At the PET-OMAD-S (machine-learned potential) level, LiMgPtSb [F-43m] shows a volume of 16.8 Å³ per atom.

At the EAM (force field) level, Ti3CuAl2 [P3m1] shows a volume of 16.8 Å³ per atom.

According to GGA-PBEsol, Al5SbAs4 [Immm] has a volume of 19.0 Å³ per atom.

According to HSE06, VCrB2 [Amm2] (external pressure of 10 GPa) has a volume of 8.2 Å³ per atom.

At the GFN1-xTB (tight binding) level, Ge3Sn [P-3m1] shows a volume of 26.3 Å³ per atom.

At the PET-OMAD-S (machine-learned potential) level, RbCdClBr2 [P21/m] ((001) in-plane biaxial strain of +0.75%) shows a volume of 32.0 Å³ per atom.

According to HSE06, α-Mg2C3 ((001) in-plane biaxial strain of -3.6%) has a volume of 12.0 Å³ per atom.

At the r2SCAN+D3(BJ)-ATM+SOC level, InGa5B2Sb8 [R3m] shows a volume of 26.5 Å³ per atom.

At the PET-MAD-S 1.6 (machine-learned potential) level, Ge3Si7 [Imm2] shows a volume of 20.9 Å³ per atom.

At the HSE06+D3(BJ) level, Tl3InH4S4 [P1] shows a volume of 22.0 Å³ per atom.

At the vdW-DF2 level, ZrIr2In [P4/mmm] shows a volume of 18.9 Å³ per atom.

At the r2SCAN+D3(BJ)-ATM level, LaY2In [P4/mmm] shows a volume of 30.5 Å³ per atom.

According to PET-OMat-S (machine-learned potential), BaCaMgTe3 [Cmcm] has a volume of 35.4 Å³ per atom.

At the HSE06 level, Ba2MgInZn2Ga4 [C222] shows a volume of 24.1 Å³ per atom.

According to r2SCAN+SOC, Sc3In2Al [P4/mmm] has a volume of 21.3 Å³ per atom.

At the r2SCAN+rVV10 level, ZnO [F-43m] (-1.6% axial strain in the [110] direction) shows a volume of 11.7 Å³ per atom. When unstrained ZnO (P63mc) is measured, the volume is 11.90 Å³/atom (293 K, diffraction).

At the rev-vdW-DF2 level, CdSn2Se2Te [P3m1] shows a volume of 28.5 Å³ per atom.

According to r²SCAN, Pd2AuZn [Cmmm] has a volume of 15.1 Å³ per atom.

At the GFN1-xTB (tight binding) level, GaAl3P3Sb [Cm] (external pressure of 4 GPa) shows a volume of 21.3 Å³ per atom.

According to TM, MgPt2Ga [P4/mmm] has a volume of 14.7 Å³ per atom.

At the SCAN+rVV10 level, AgHSe [Aem2] (+2% biaxial strain in the (100) plane) shows a volume of 20.3 Å³ per atom.

According to SG4, Cu3PSe4 [P-43m] has a volume of 20.1 Å³ per atom. As measured, Cu3PSe4 (Pmn21) has a volume of 20.45 Å³/atom (diffraction).

According to optB88-vdW, CsAuCaTe2 [Cmme] has a volume of 39.3 Å³ per atom.

At the HSEsol level, NbCuCo4 [F-43m] shows a volume of 12.2 Å³ per atom.